Calculations on Y₄O₅ in P2, #3 with r2SCAN+rVV10 yield a mass density of 4.83 g cm⁻³, a decomposition energy ΔE_d (compound minus competing phases) of 52 meV atom⁻¹ and an E_coh of 7.09 eV/atom.
Calculations on BiRuTaO7 in P21 with r2SCAN+rVV10 yield a volume per atom of 12.3 Å3/atom.
With DFT-r2SCAN, we obtain for BiPtRh2O6 in Cmmm a heat of formation of -0.98 eV/atom.
With DFT-r2SCAN, we obtain for Ni₂NbSn in Cmcm, #63 (non-spin-polarized) a calculated band gap of 0.00 eV. Experiment gives Ni2NbSn (Fm-3m) a band gap of 0 eV (a metal, no gap).
Calculations on olivine-type LiMgPO₄ with DFT-r2SCAN yield a mass density of 3.01 g cm⁻³, a decomposition energy ΔE_d (compound minus competing phases) of -19 meV atom⁻¹ and an E_coh of 5.35 eV/atom.
Calculations on Bi₂O₃ in C2/c, #15 with DD-r2SCANH with spin-orbit coupling yield a bandgap difference (lowest direct − fundamental, DD-r2SCANH) of 0.08 eV.
With DFT-r2SCAN, we obtain for perovskite SrFeO₃ a net magnetization of 0.79 μB/atom. In the lab, it shows a saturation moment per atom of 0.7 μB (in a saturating field, 4 K, pulsed-field magnetization along [111]).
Calculations on Al₂RhO₅ in Pnnm, #58 with DFT-r2SCAN (remark: the magnetic order is undecided) yield a largest atomic magnetic moment of 0.44 Bohr magnetons, a saturation magnetization of 0.12 T and an energy advantage of parallel spin alignment over the best alternative arrangement of 0.0 meV per magnetic atom.
Calculations on LiTl₂CuSiTe₄ in C222, #21 with r2SCAN+rVV10 yield a mass density of 6.70 g cm⁻³, a decomposition energy ΔE_d (compound minus competing phases) of 55 meV atom⁻¹ and an E_coh of 3.13 eV/atom.
With DFT-r2SCAN, we obtain for ZrNbO₄ in C2/m, #12 a volume per atom of 11.8 Å3/atom.
Calculations on Mg3P2 in P42/nmc with r2SCAN+rVV10 yield a volume per atom of 21.6 Å3/atom. Experiment gives Mg3P2 (Pn-3m) a volume of 20.75 Å³/atom (diffraction).
Calculations on LaThCo₄B₄ in P4/mmm, #123 with r2SCAN, Reuss's bound at 300 K yield a bulk modulus (Reuss bound) at 300 K calculated with r²SCAN of 151.3 GPa.
With r2SCAN+U, we obtain for BaFe2TiO6 in P3m1 a mass density of 5.48 g cm⁻³ and a decomposition energy ΔE_d (compound minus competing phases) of 36 meV atom⁻¹.
Calculations on La₃Ga₂P₂ in P4/nmm, #129 with a learned potential, on a structure that the potential relaxed and DFT didn't yield a mean atomic volume of the structure optimised with a machine-learned potential and not with DFT of 25.56 Å3/atom, a formation energy from a machine-learning potential on its own relaxed structure without DFT relaxation of -1.273 eV/atom and a ML-potential decomposition energy (negative if stable, structure relaxed by the potential and not by DFT) of 69 meV atom⁻¹.
With DFT-r2SCAN, we obtain for CoPd₅Ge₃ in Pmm2, #25 a volume per atom of 14.7 Å3/atom.
Calculations on CrP₂O₇ in P2₁, #4 with r2SCAN+U yield a net magnetization of 0.20 μB/atom.